First-principles data

## Pt1 Se10 Sn4 (#164)
r2SCAN+rVV10 results
volume: 25.3 Å3/atom

## AlH3 (R-3c), at 3 GPa
GGA-PBE results
unit cell dimension a: 4.307 angstrom
c-axis length: 11.70 angstrom
theoretical density: 1.591 g cm⁻³
average nearest-neighbour interatomic distance: 1.710 angstrom
minimum first-shell distance around Al: 1.710 angstrom
longest center-to-vertex distance in the Al coordination polyhedron: 1.710 angstrom
observed: AlH3 (R-3c) at ambient pressure: a = 4.449, c = 11.804 Å (powder), density = 1.48 g/cm³

## Ba1 Fe1 O4 V1 (#8)
PBE+U results
volume: 16.4 Å3/atom

## Al2 Fe1 La3 O9 (#123), at 4 gigapascals
LDA results
electronic density of states near the Fermi level (within about 0.4 eV): 0.182 states/eV per atom
spin polarisation near the Fermi level: -56.84 %